Q: What does PBE0 give for rock-salt BaS (-1.5% biaxial strain in the (111) plane)?
A: The calculated minimum vertical band gap is 4.065 eV.
Measurements on unstrained BaS (NaCl type, Fm-3m) find a smallest direct gap of 3.94 eV (single crystal, 2 K, direct gap at X point).

Q: What does WC give for c-BN (+2.4% uniaxial strain along [110], other dimensions held)?
A: The calculated minimum vertical band gap is 8.386 eV.
In experiments on BN (hexagonal (layered), P63/mmc), the smallest direct gap is 6.42 eV (film, 300 K, photocurrent excitation spectroscopy).

Q: What does mBJ give for Mg₂TiO₄ [Fd3̄m, cubic] (on the lattice of Mg2SiO4)?
A: The calculated minimum vertical band gap is 5.807 eV.

Q: What does HSE06@PBE give for GaBP2 [P-4m2] (+3% biaxial strain in the (001) plane)?
A: The calculated minimum vertical band gap is 1.407 eV.

Task: estimate the PBE0 result for zircon-type LuVO₄.
Answer: calculated minimum vertical band gap 5.143 eV
Experimentally, LuVO4 (I41/amd) has a band gap of 3.8 eV (single crystal).

Task: estimate the HSE06@PBE result for c-BP (at 10 GPa).
Answer: calculated minimum vertical band gap 4.418 eV
In experiments on BP (F-43m), the smallest direct gap is 4.25 eV (film, photo- and electroreflectance).

Q: What does HSE06@PBE give for half-Heusler HfPtGe [F4̄3m, cubic] (+2.4% uniaxial strain along [001], other dimensions held)?
A: The calculated minimum vertical band gap is 1.675 eV.

Q: What does r2SCAN+D4 give for InAlPAs [Pmm2, orthorhombic] (-0.5% biaxial strain in the (001) plane)?
A: The calculated minimum vertical band gap is 1.642 eV.

Q: What does PBE give for CuAu-ordered GaAlN2 [P-4m2] (+0.8% biaxial strain in the (001) plane)?
A: The calculated minimum vertical band gap is 2.818 eV.

Task: estimate the r²SCAN result for wurtzite GaN [P6₃mc, hexagonal] (at 8 GPa).
Answer: calculated minimum vertical band gap 2.814 eV
Measurements on GaN (wurtzite, P63mc) at ambient pressure find a band gap of 3.4 eV (at Γ).

Task: estimate the HSE06@PBE result for GeS [R3m] (remark: doubtful: the step to a band edge, which was taken from another method's bands, may not hold here).
Answer: calculated minimum vertical band gap 0.210 eV
Measurements on GeS (Pnma) find a smallest direct gap of 1.7 eV (single crystal, 20 K, photoreflectance).

Task: estimate the PBEsol result for LiZnN [F-43m] (-1.5% biaxial strain in the (111) plane).
Answer: calculated minimum vertical band gap 0.739 eV
In experiments on unstrained LiZnN (F-43m), the band gap is 1.91 eV (at an unstated temperature).

Task: estimate the LDA result for scheelite-type CaMoO₄.
Answer: calculated minimum vertical band gap 3.465 eV
As measured, it has a band gap of 4.76 eV (single crystal, optical absorption edge).

Q: What does HSE06@PBE give for BaGaGeH [P3m1]?
A: The calculated minimum vertical band gap is 0.600 eV.

Task: estimate the PBEsol result for cubic K3Bi [Fm-3m] (at 0.5 GPa).
Answer: calculated minimum vertical band gap 0.358 eV

Q: What does PBE+D3 give for rock-salt CaS [Fm-3m] (at 1 GPa)?
A: The calculated minimum vertical band gap is 3.120 eV.
In the lab, CaS (Fm-3m) at ambient pressure shows a smallest direct gap of 5.3 eV.